Computed values

## NiSi2 in Fm-3m
DFT (LDA) results
V/N: 12.7 A^3/atom
experiment: volume 13.17 Å³/atom (diffraction)